First-principles data

Crystal & Symmetry & Case & Functional & Remark & Result & experimental value \\
\hline
SbBP2 & P3m1 & - & DFT-LDA & - & density of states within about 0.2 eV of the Fermi level 0.365 states/eV per atom; mean Fermi velocity 7.449 10⁵ m/s & - \\
GeS & - & 2D sheet, constrained to the SnS lattice & HSE06@PBE & - & ionization energy 5.58 eV & - \\
wurtzite CdS & - & +0.75% isotropic strain within the (0001) plane & GGA-PBE & - & lowest optical phonon at the zone centre (negative if imaginary) 43.74 cm⁻¹ & - \\
MoWSi$_{4}$ & #141 & - & MACE-MPA-0 (machine-learned potential) & - & formation energy -0.44 eV per atom & - \\
Al$_{3}$In$_{2}$Sc$_{2}$N$_{7}$ & #160 & -3% isotropic strain within the (0001) plane & GGA-PBEsol & - & lattice constant a 2.986 Å; lattice constant c 53.66 Å; density 5.994 g/cm³; mean distance to the nearest neighbour 2.114 Å; shortest distance from Al to its first shell of neighbours 2.047 Å; longest distance from Al to its first shell of neighbours 2.080 Å & - \\
Ga$_{3}$NAs$_{2}$ & #119 & - & r²SCAN & - & volume 18.4 Å³ per atom & - \\
BAl$_{2}$Sb$_{2}$As & #156 & - & PBE+D4 & - & volume 23.9 Å³ per atom & - \\
Mn$_{3}$Cu$_{3}$AsSb$_{2}$ & #156 & - & GGA-PBEsol & - & lattice constant a 4.174 Å; lattice constant c 10.20 Å; density 7.272 g/cm³; mean distance to the nearest neighbour 2.514 Å & - \\
Sn$_{4}$S$_{5}$Se$_{3}$ & #8 & - & PET-OMat-S (machine-learned potential) & - & bulk modulus 34 GPa & - \\
CuAgBr$_{2}$ & #160 & uniaxial [0001] strain of +0.75% & GGA-PBE & - & computed band gap 0.37 eV & - \\
cubic LaAlO3 & Pm-3m & - & GGA-PBEsol & without LO-TO splitting & highest zone-center phonon 683 cm⁻¹ & - \\
SiGe & #166 & uniaxial [11$\bar{2}$0] strain of -2% & GGA-PBE & - & volume 21.8 Å³ per atom & - \\
ZnCdO$_{2}$ & #156 & +1.5% axial strain along [0001] at fixed cross-section & GGA-PBEsol & - & mean distance to the nearest neighbour 2.059 Å; shortest distance from Zn to its first shell of neighbours 1.952 Å; longest distance from Zn to its first shell of neighbours 2.043 Å & - \\
Ge$_{2}$ZrTiO$_{6}$ & #123 & - & GGA-PBEsol & - & computed smallest direct gap 1.436 eV & - \\
orthorhombic NiGe & - & +0.75% isotropic strain within the (001) plane & GGA-PBE & - & computed band gap 0.00 eV & - \\
WNbS$_{3}$Se & #156 & - & PBE+D3(BJ) & - & formation energy -0.95 eV per atom & - \\
anti-Ruddlesden–Popper Ca$_{4}$As$_{2}$O & - & - & HSE & - & computed band gap 1.99 eV & - \\
WMoSe2Te2 & - & sheet & LDA (VWN) & doubtful: the gap is so narrow that the bands may be crossed or inverted & computed smallest direct gap 0.373 eV & - \\
InMgSn$_{2}$ & #225 & - & GGA-PBE & - & formation energy 0.01 eV per atom & - \\
As$_{2}$Se$_{3}$ & #12 & uniaxial [001] strain of +2% & DFT-LDA & - & electron effective mass 0.21 electron masses & unstrained As2Se3 (phase not stated): electron mass = 0.36 m_e \\
PbNi$_{2}$LaSi & #107 & - & GGA-PBE & - & density of states within about 0.2 eV of the Fermi level 0.800 states/eV per atom & - \\
NaH$_{2}$OCl & #63 & - & GGA-PBEsol & - & longest distance from O to its first shell of neighbours 0.995 Å & - \\
WMoS$_{4}$ & - & 2D sheet, both in-plane lattice constants changed by +6% & PET-MAD-S 1.6+D3(BJ) (machine-learned potential) & without LO-TO splitting & highest zone-center phonon 405 cm⁻¹ & - \\
Ni$_{3}$Li$_{2}$SbO$_{8}$ & #166 & +1.5% isotropic strain within the (0001) plane & GGA-PBEsol & - & computed band gap 0.00 eV & - \\
WSi$_{3}$C$_{4}$ & #156 & +2.25% isotropic strain within the (0001) plane & GGA-PBE & - & computed band gap 0.00 eV & - \\
rock-salt PbSe & #225 & uniaxial [110] strain of -0.8% & PET-MAD-S 1.6 (machine-learned potential) & - & energy relative to the unstrained cell 0.218 meV/atom; uniaxial stress, positive in tension -0.314 GPa & - \\
Sr2ScNbO6 & C2/c & - & SevenNet-l3i5+D3(BJ) (machine-learned potential) & without LO-TO splitting & highest zone-center phonon 799 cm⁻¹ & - \\
MoSSe & #164 & (0001) plane strained biaxially by -4.5%, remaining dimensions unchanged & HSE06@PBE & - & computed smallest direct gap 2.077 eV & - \\
TiTa$_{2}$C$_{3}$ & #12 & uniaxial [100] strain of -3% & CHGNet 0.3.0 (machine-learned potential) & - & volume 10.9 Å³ per atom & - \\
2H-ZnS & - & - & PBEsol+D3 & - & electron effective mass 0.18 electron masses & electron mass = 0.28 m_e (experimental value quoted from Madelung's 1992 compilation) \\
SnSi$_{4}$C$_{5}$ & #119 & shear strain of +5.4% between the [100] and [001] directions & r²SCAN & - & static dielectric constant 10.7 & - \\
Zr$_{8}$Si$_{7}$Ge & #12 & - & PET-MAD-S 1.6 (machine-learned potential) & - & lowest optical phonon at the zone centre (negative if imaginary) -117.2 cm⁻¹ & - \\